DFT results

| Formula | Space group | Case | Functional | Calculated smallest direct gap [eV] | experiment |
|---|---|---|---|---|---|
| ScAlWO6 | P-31c | - | r²SCAN | 3.342 | - |
| tin phosphide Sn3P4 | P-43m | - | GW (G₀W₀@HSE06) | 1.692 | - |
| cesium tin antimonide CsSnSb | R3m | - | HSE12s | 0.590 | - |
| magnesium zinc oxide MgZn2O3 | I-4m2 | at 4 GPa | DD-RSH-CAM | 4.810 | MgZn2O3 (alloy, P63mc): band gap 3.99 eV (film, optical transmission) |